ordered AgCl₀.₇₅Br₀.₂₅ (#121) | HSE06 | calculated bandgap energy: 2.63 eV
Li₇O₂I₃ (#139), on the lattice of Li7O2Br3 | HSE06 | calculated bandgap energy: 5.35 eV
Mg₂HgZn₂Te₅ (#160) | r2SCAN+D3(BJ) | calculated bandgap energy: 1.06 eV
ordered Ga₀.₅Al₀.₅N (#156), +2.4% biaxial strain in the (10-10) plane, other dimensions held | HSE06 | calculated bandgap energy: 3.71 eV
BaLaTe₂ (#166), +2% biaxial strain in the (0001) plane, other dimensions held | HSE06 | calculated bandgap energy: 0.00 eV
PtCoO₂ delafossite, +2.25% shear strain between [0001] and [11-20] | r2SCAN+SOC | calculated bandgap energy: 0.00 eV [measured: unstrained PtCoO2 (delafossite 3R, R-3m): band gap = 0 eV (metallic, no gap)]
Ba₂Pd₂SiGe₅ (#38), +1.2% shear strain between [010] and [100] | HISS | calculated bandgap energy: 0.00 eV
Ti4CO (P2/m), on the lattice of Zr4CO | PBEsol | calculated bandgap energy: 0.00 eV